{"formula": "monoclinic Bi2SSeTe", "sg": "P2/m, monoclinic", "xc": "rVV10", "mean atomic volume [A^3/atom]": 30.9}
{"formula": "tetragonal CuGeTa", "sg": "P4/nmm, tetragonal", "xc": "r²SCAN", "mean atomic volume [A^3/atom]": 14.6}
{"formula": "NaCl-type zinc selenide", "case": "+1% biaxial strain in the (001) plane", "observed": "unstrained ZnSe (F-43m): volume = 22.76 Å³/atom (diffraction)", "xc": "GGA-PBEsol", "mean atomic volume [A^3/atom]": 18.5}
{"formula": "Al6Si5", "sg": "R-3c", "xc": "HSE06", "mean atomic volume [A^3/atom]": 19.1}
{"formula": "tetragonal ErFSe", "sg": "P4/nmm, tetragonal", "observed": "ErFSe (Pnma): volume = 21.06 Å³/atom (diffraction)", "xc": "SevenNet-0 (machine-learned potential)", "mean atomic volume [A^3/atom]": 17.5}
{"formula": "cubic calcium metasilicate perovskite", "observed": "CaSiO3 (P-1): volume = 13.26 Å³/atom (diffraction)", "xc": "r²SCAN+D3(BJ)-ATM", "mean atomic volume [A^3/atom]": 9.0}
{"formula": "InGa3As2P2", "sg": "Amm2", "xc": "SG4", "mean atomic volume [A^3/atom]": 22.5}
{"formula": "cubic Ba4O12PbZr3", "sg": "Im-3m, cubic", "xc": "MACE-MPA-0 (machine-learned potential)", "mean atomic volume [A^3/atom]": 15.7}
{"formula": "tetragonal Ba2O6RuSr", "sg": "I4/m, tetragonal", "xc": "HSE06", "remark": "not the ground state", "mean atomic volume [A^3/atom]": 15.4}
{"formula": "tetragonal PtRh2Ru", "sg": "I-4m2, tetragonal", "case": "+1% uniaxial strain along [001]", "xc": "HSE06", "mean atomic volume [A^3/atom]": 13.8}
{"formula": "orthorhombic AlLa2Si2", "sg": "Immm, orthorhombic", "xc": "LDA", "mean atomic volume [A^3/atom]": 22.5}
{"formula": "CrB-type vanadium monoboride", "observed": "volume = 9.43 Å³/atom (diffraction)", "xc": "GGA-PBEsol", "mean atomic volume [A^3/atom]": 8.9}
{"formula": "triclinic CdHg5S2Se4", "sg": "P1, triclinic", "case": "-0.5% biaxial strain in the (001) plane", "xc": "r²SCAN+D3(BJ)", "mean atomic volume [A^3/atom]": 27.6}
{"formula": "trigonal Cd2HgTe6Zn3", "sg": "P3m1, trigonal", "xc": "r²SCAN", "mean atomic volume [A^3/atom]": 31.9}
{"formula": "tetragonal AgCsPo", "sg": "P4/nmm, tetragonal", "case": "+2% biaxial strain in the (001) plane", "xc": "GGA-PBEsol", "mean atomic volume [A^3/atom]": 37.1}
{"formula": "orthorhombic Ti2V3", "sg": "Fmmm, orthorhombic", "xc": "MACE-MPA-0 (machine-learned potential)", "mean atomic volume [A^3/atom]": 14.8}
{"formula": "cubic AlCe3N", "sg": "Pm-3m, cubic", "xc": "HSE06", "remark": "doubtful", "mean atomic volume [A^3/atom]": 25.2}
{"formula": "NiO", "sg": "Fm-3m", "observed": "volume = 9.08 Å³/atom (diffraction)", "xc": "LDA", "remark": "not the ground state; doubtful", "mean atomic volume [A^3/atom]": 8.3}
{"formula": "stannite CuZn2InS4", "sg": "I-42m", "case": "+2.4% uniaxial strain along [110]", "xc": "r²SCAN", "mean atomic volume [A^3/atom]": 20.5}
{"formula": "trigonal GeI6SbTl", "sg": "P312, trigonal", "xc": "r²SCAN+SOC", "mean atomic volume [A^3/atom]": 43.6}
{"formula": "monoclinic As2Bi4GaIn5", "sg": "C2, monoclinic", "xc": "r²SCAN+SOC", "mean atomic volume [A^3/atom]": 33.9}
{"formula": "tetragonal HgLaSiZn2", "sg": "I4mm, tetragonal", "xc": "PET-OMat-S (machine-learned potential)", "mean atomic volume [A^3/atom]": 20.8}
{"formula": "3R-tantalum disulfide", "case": "-2% biaxial strain in the (0001) plane", "observed": "unstrained TaS2 (Fmm2): volume = 35.06 Å³/atom (diffraction)", "xc": "r²SCAN+D3(BJ)", "mean atomic volume [A^3/atom]": 18.7}
{"formula": "orthorhombic Rh2Ta", "sg": "Cmmm, orthorhombic", "case": "+1.6% biaxial strain in the (001) plane", "xc": "r²SCAN+SOC", "mean atomic volume [A^3/atom]": 15.1}
{"formula": "hexagonal strontium telluride", "sg": "P63/mmc, hexagonal", "xc": "r²SCAN", "mean atomic volume [A^3/atom]": 38.2}
{"formula": "rhombohedral Mn4SSeTe2", "sg": "R3m, rhombohedral", "xc": "r²SCAN", "mean atomic volume [A^3/atom]": 28.1}
{"formula": "Pd4InGaAl4", "sg": "C2/m", "case": "-3% uniaxial strain along [001]", "xc": "CHGNet 0.3.0 (machine-learned potential)", "mean atomic volume [A^3/atom]": 17.2}
{"formula": "Pb2SSe", "sg": "I-42d", "xc": "HSE06", "mean atomic volume [A^3/atom]": 38.1}
{"formula": "cubic barium stannate", "sg": "Pm-3m, cubic", "observed": "volume = 13.87 Å³/atom (diffraction)", "xc": "GGA-PBEsol", "mean atomic volume [A^3/atom]": 14.0}
{"formula": "tetragonal MgSe3Zn2", "sg": "I-4m2, tetragonal", "case": "-1% biaxial strain in the (001) plane", "xc": "r²SCAN", "mean atomic volume [A^3/atom]": 23.7}
{"formula": "tetragonal SSeZn2", "sg": "P-4m2, tetragonal", "case": "2 + 2 superlattice", "xc": "PET-OMat-S (machine-learned potential)", "mean atomic volume [A^3/atom]": 21.9}
{"formula": "tetragonal AgCu", "sg": "P4/nmm, tetragonal", "xc": "r²SCAN", "mean atomic volume [A^3/atom]": 14.4}